Computed values

formula; space group; method; average volume per atom [Å3/atom]; experiment
tetragonal Sc5Zr4 intermetallic; I4/mmm, no. 139; r²SCAN; 24.0; -
trigonal Hf2Ni3AuAl2 intermetallic; P3m1, no. 156; r²SCAN; 15.2; -
rhombohedral europium nickel boride EuNi12B6; R-3m, no. 166; r²SCAN; 10.0; volume = 10.27 Å³/atom (diffraction)
hexagonal Hf5Al3 intermetallic; P63/mcm, no. 193; r²SCAN; 20.1; -
monoclinic rubidium mercury fluoride Rb3HgF6; P21/c, no. 14; r²SCAN; 20.6; -
rhombohedral Cu3(PO4)2; R3, no. 146; r²SCAN; 11.8; Cu3(PO4)2 (P-1): volume = 10.82 Å³/atom (diffraction)
Cs6ZnCl8; R-3; r²SCAN+rVV10; 34.8; -
monoclinic strontium samarium plutonium nitride Sr3Sm2PuN6; C2/m, no. 12; r²SCAN; 16.7; -
monoclinic lithium hafnium vanadium selenide Li3HfV2Se6; C2/m, no. 12; r²SCAN; 19.4; -
orthorhombic (NO)(BrOF4); Pnma, no. 62; r²SCAN+rVV10; 13.8; -
tetragonal W2RhIr9 intermetallic; P4/mmm, no. 123; r²SCAN; 14.4; -
trigonal dysprosium cadmium indium chloride DyCdInCl6; P-31c, no. 163; r²SCAN+rVV10; 29.9; -